First-principles data

Q: What does HSE06@PBE give for Sr2AlNbO6 in P4/mmm?
A: The calculated smallest valence-to-conduction band gap at the same k-point is 3.099 eV.

Task: estimate the PBEsol result for antifluorite Li2Te.
Answer: calculated smallest valence-to-conduction band gap at the same k-point 3.130 eV

Task: estimate the HSE06@PBE result for an ultrathin sheet of WO2.
Answer: calculated smallest valence-to-conduction band gap at the same k-point 2.608 eV

Task: estimate the PBEsol result for PbCdS2O6 in Pm (+1.5% (001) biaxial strain).
Answer: calculated smallest valence-to-conduction band gap at the same k-point 3.180 eV

Task: estimate the r2SCAN+rVV10 result for SrPbTi2O6 in P4/mmm (+2% biaxial strain in (001), no Poisson relaxation).
Answer: calculated smallest valence-to-conduction band gap at the same k-point 2.304 eV

Q: What does r2SCAN give for stannite Cu2HgGeS4 in I-42m?
A: The calculated smallest valence-to-conduction band gap at the same k-point is 0.309 eV.
In experiments on Cu2HgGeS4 (high-temperature orthorhombic, Pmn21), the band gap is 1.6 eV.

Q: What does PBE give for ordered Mg0.5Cd0.5Se in R3m (at the lattice parameters of MgCdS2)?
A: The calculated smallest valence-to-conduction band gap at the same k-point is 1.631 eV.

Q: What does B3LYP give for InGaSeTe in R3m (-3% (0001) biaxial strain) (remark: doubtful: the step to a band edge, which was taken from another method's bands, may not hold here)?
A: The calculated smallest valence-to-conduction band gap at the same k-point is 0.954 eV.

Task: estimate the HSE06@PBE result for AlInGa2As4 in P-4m2 (-2.25% strain along [110], no Poisson relaxation).
Answer: calculated smallest valence-to-conduction band gap at the same k-point 1.171 eV

Task: estimate the HSE06@PBE result for SrAl2ZrO6 in I-42m (on the lattice of BaAl2ZrO6).
Answer: calculated smallest valence-to-conduction band gap at the same k-point 4.652 eV

Q: What does PBE0 give for ZnS in P63/mmc?
A: The calculated smallest valence-to-conduction band gap at the same k-point is 3.813 eV.
Experimentally, ZnS (F-43m) has a band gap of 3.7 eV (295 K, optical transmission).

Task: estimate the HSE06 result for an ultrathin sheet of WS2.
Answer: calculated smallest valence-to-conduction band gap at the same k-point 2.420 eV